DFT results

formula; symmetry; measured; theory; theoretical E_gap [eV]
tetragonal MnGa2S4; I-4; band gap = 3.75 eV (single crystal, along c, spectroscopic ellipsometry); r2SCANh; 3.50